{"compound": "Li₂MgO₂", "space_group": "P-3m1, no. 164", "method": "HSE06 hybrid DFT", "computed smallest valence-to-conduction band separation at the same k-point [eV]": 6.82}
{"compound": "Ba₂TiPoO₆", "space_group": "R3, no. 146", "method": "HSE06 hybrid DFT", "computed smallest valence-to-conduction band separation at the same k-point [eV]": 3.06, "mass per unit volume [g/cm^3]": 6.90, "energy above the convex hull of competing phases [meV per atom]": 48}
{"compound": "Te₁₁Cl₂", "space_group": "C2, no. 5", "method": "HSE06 hybrid DFT", "computed smallest valence-to-conduction band separation at the same k-point [eV]": 1.19}
{"compound": "zinc-blende copper monobromide", "method": "HSE06 hybrid DFT", "computed smallest valence-to-conduction band separation at the same k-point [eV]": 2.19, "measured": "band gap = 3.05 eV (zinc blende, 298 K)"}
{"compound": "CsGaH₂", "space_group": "Cmcm, no. 63", "method": "HSE06 hybrid DFT", "computed smallest valence-to-conduction band separation at the same k-point [eV]": 1.58}
{"compound": "NaLiAl2Te4", "space_group": "Pc", "method": "HSE06 hybrid DFT", "computed smallest valence-to-conduction band separation at the same k-point [eV]": 3.30, "bandgap calculated with spin–orbit coupling (SOC) [eV]": 2.96, "mass per unit volume [g/cm^3]": 3.80, "energy above the convex hull of competing phases [meV per atom]": 14}
{"compound": "CsPaF₆", "space_group": "R-3, no. 148", "method": "HSE06 hybrid DFT", "computed smallest valence-to-conduction band separation at the same k-point [eV]": 6.75}
{"compound": "NaNbCl6", "space_group": "P312", "method": "HSE06 hybrid DFT", "computed smallest valence-to-conduction band separation at the same k-point [eV]": 3.44}
{"compound": "Gd₂LuGaO₆", "space_group": "Cmc2₁, no. 36", "method": "r2SCAN meta-GGA", "computed smallest valence-to-conduction band separation at the same k-point [eV]": 4.09}
{"compound": "CaO₂ (calcium dioxide)", "space_group": "C2/c, no. 15", "method": "HSE06 hybrid DFT", "computed smallest valence-to-conduction band separation at the same k-point [eV]": 5.84}
{"compound": "Cs₂RuCl₆ (caesium hexachlororuthenate(IV))", "space_group": "I4/mmm, no. 139", "method": "r²SCAN+rVV10", "computed smallest valence-to-conduction band separation at the same k-point [eV]": 0.40}
{"compound": "monoclinic double perovskite strontium yttrium niobate", "method": "HSE06 hybrid DFT", "computed smallest valence-to-conduction band separation at the same k-point [eV]": 4.97, "mass per unit volume [g/cm^3]": 5.38, "energy above the convex hull of competing phases [meV per atom]": -17, "measured": "band gap = 3.9 eV (powder, diffuse reflectance)"}
{"compound": "KTl₂AlF₆", "space_group": "Fm-3m, no. 225", "method": "GGA-PBE", "computed smallest valence-to-conduction band separation at the same k-point [eV]": 4.57}
{"compound": "RbI₃ (rubidium triiodide)", "space_group": "Pa-3, no. 205", "method": "HSE06 hybrid DFT", "computed smallest valence-to-conduction band separation at the same k-point [eV]": 2.79}
{"compound": "CrUO6", "space_group": "P42/mmc", "system": "no spin", "method": "r²SCAN+U", "computed smallest valence-to-conduction band separation at the same k-point [eV]": 2.10}
{"compound": "FrAsS₂", "space_group": "Cc, no. 9", "method": "HSE06 hybrid DFT", "computed smallest valence-to-conduction band separation at the same k-point [eV]": 3.50}
{"compound": "Ca₄ZrO₆", "space_group": "C2/m, no. 12", "method": "r²SCAN+rVV10", "computed smallest valence-to-conduction band separation at the same k-point [eV]": 4.50}
{"compound": "BeGaAsTe", "space_group": "Pca21", "method": "HSE06 hybrid DFT", "computed smallest valence-to-conduction band separation at the same k-point [eV]": 2.28}
{"compound": "BeV₂O₆", "space_group": "I4/mmm, no. 139", "method": "r2SCAN meta-GGA", "computed smallest valence-to-conduction band separation at the same k-point [eV]": 3.06}
{"compound": "BCl₃ (boron(III) chloride)", "space_group": "P6₃/m, no. 176", "method": "r²SCAN+D4", "computed smallest valence-to-conduction band separation at the same k-point [eV]": 5.39}
{"compound": "CsHoCdTe3", "space_group": "Cmcm", "method": "GGA-PBE", "remark": "4f levels left out", "computed smallest valence-to-conduction band separation at the same k-point [eV]": 1.56}
{"compound": "buetschliite (K₂Ca(CO₃)₂)", "method": "r²SCANh", "computed smallest valence-to-conduction band separation at the same k-point [eV]": 6.05, "mass per unit volume [g/cm^3]": 2.64, "energy above the convex hull of competing phases [meV per atom]": -18, "measured": "density = 2.61 g/cm³ (buetschliite)"}
{"compound": "BaTi(AsO₄)₂", "space_group": "C2/m, no. 12", "method": "r²SCANh", "computed smallest valence-to-conduction band separation at the same k-point [eV]": 4.07, "mass per unit volume [g/cm^3]": 4.36, "energy above the convex hull of competing phases [meV per atom]": -24}
{"compound": "low-pressure magnesium boronitride", "method": "GGA-PBEsol", "computed smallest valence-to-conduction band separation at the same k-point [eV]": 1.30}